Computed values

orthorhombic K2Ni3SiAs4 (C222, no. 21); PBE; largest on-site spin moment 0.000 μ_B
CuFePt2F12 (P-1); HSEsol; largest on-site spin moment 3.810 μ_B
hexagonal Li2Fe3TeO8 (P63mc, no. 186), external pressure of 4.5 GPa; r2SCAN; largest on-site spin moment 4.025 μ_B
ilmenite CoTiO3, under biaxial strain of +3% in the (10-10) plane; r2SCAN; largest on-site spin moment 2.550 μ_B [measured: CoTiO3 (R-3): ordered moment = 3.08 μB (for Co, at 1.5 K, by neutron diffraction, on a powder)]
hexagonal GdCuSn (P63mc, no. 186); PBEsol; largest on-site spin moment 7.169 μ_B [measured: ordered moment = 6 μB (polycrystal, for Gd, 4 K, neutron powder diffraction)]
cubic LiFeF3 (P213, no. 198); PBEsol; largest on-site spin moment 3.403 μ_B
La2TiNiO6 (Fm-3m); PBEsol; largest on-site spin moment 1.504 μ_B [measured: La2TiNiO6 (P21/c): ordered moment = 2.05 μB (for Ni, 1.5 K, neutron powder diffraction)]
orthorhombic WTi3O8 (Cmmm, no. 65); PBEsol; largest on-site spin moment 0.011 μ_B
hexagonal Li2MnMo3O8 (P63mc, no. 186); PBE; largest on-site spin moment 4.347 μ_B
monoclinic Cd4Mn2Se3Te3 (Pm, no. 6); PBE; largest on-site spin moment 4.314 μ_B
CuVO2F2 (P21/c); PBE+U; largest on-site spin moment 0.990 μ_B
cubic Cs2MoNaF6 (Fm-3m, no. 225); HSE06; largest on-site spin moment 1.768 μ_B
NiBr2, 2D slab, +1% in-plane uniaxial strain perpendicular to the shortest lattice vector; PBE; largest on-site spin moment 1.399 μ_B; ΔE vs. the undeformed cell 0.538 meV per atom; uniaxial stress (tension positive) 0.434 N/m
monoclinic SrCrGe3O9 (Cc, no. 9); PBE+U; largest on-site spin moment 2.110 μ_B
tetragonal Hg3Fe4O6F6 (I-42m, no. 121); PBE+U; largest on-site spin moment 4.090 μ_B
FePO4 (Cmcm), +2% biaxial strain in the (001) plane; PBE; largest on-site spin moment 3.983 μ_B; ΔE vs. the undeformed cell 6.014 meV per atom; half-trace of the in-plane stress tensor (compression negative) 4.504 GPa [measured: FePO4 (Pnma): ordered moment = 4.15 μB (for Fe, at 2 K, by neutron diffraction, on a powder)]
tetragonal Be2Y2MnO7 (P-421m, no. 113); r2SCAN; largest on-site spin moment 2.760 μ_B
monoclinic Ca2Ti2MnO8 (C2/m, no. 12), under biaxial strain of +1% in the (001) plane; r2SCANh; largest on-site spin moment 2.567 μ_B
orthorhombic RbMgVF6 (Imma, no. 74); PBE+U; largest on-site spin moment 1.900 μ_B
rhombohedral CdNiFe4O8 (R3m, no. 160), in the MgNiFe4O8 lattice; r2SCAN; largest on-site spin moment 4.145 μ_B
monoclinic FeCl2 (C2/m, no. 12), ε = +1.5% along [010], all other strain components zero; rev-vdW-DF2 (remark: not the ground state); largest on-site spin moment 3.449 μ_B [measured: unstrained FeCl2 (CdCl2 type, R-3m): ordered moment = 4.5 μB (for Fe, extrapolated to 0 K)]
Sr5Mn5O14 (P-3m1); r2SCAN; largest on-site spin moment 3.310 μ_B
monoclinic Pb2MnS3 (C2/m, no. 12), under biaxial strain of +0.8% in the (100) plane; PBEsol; largest on-site spin moment 4.170 μ_B; ΔE vs. the undeformed cell 0.784 meV per atom; half-trace of the in-plane stress tensor (compression negative) 0.715 GPa
hexagonal CoZnO2 (P-6m2, no. 187); PBEsol (remark: doubtful); largest on-site spin moment 2.560 μ_B